DFT-PBEsol run on Be3Hg3SeTe5 in #156, -1% uniaxial strain along [0001] finished: cell volume per atom = 27 Å³ per atom
GFN1-xTB (tight binding) run on NbW2MoS8 in #156 (remark: doubtful: it relaxed to a cell whose proportions differ from the given one's by over 8%) finished: cell volume per atom = 17 Å³ per atom
DFT-PBEsol run on YNiSn2 in #63 finished: cell volume per atom = 21 Å³ per atom
PET-OMAD-S (machine-learned potential) run on BaTl2O4 in #63, +1% uniaxial strain along [001] finished: cell volume per atom = 16 Å³ per atom
DFT (LDA) run on B2 TiPd in Pm-3m, at 2.5 GPa finished: cell volume per atom = 15 Å³ per atom [measured: TiPd (Pm-3m) at ambient pressure: volume 16.08 Å³/atom (diffraction)]
DFT-PBEsol run on WNb in #67 finished: cell volume per atom = 16 Å³ per atom
r2SCAN+rVV10 run on PbBr2 in #166 finished: cell volume per atom = 35 Å³ per atom [measured: PbBr2 (Pnma): volume 30.34 Å³/atom (diffraction)]
optB88-vdW run on CdGaBiTe in #160 finished: cell volume per atom = 35 Å³ per atom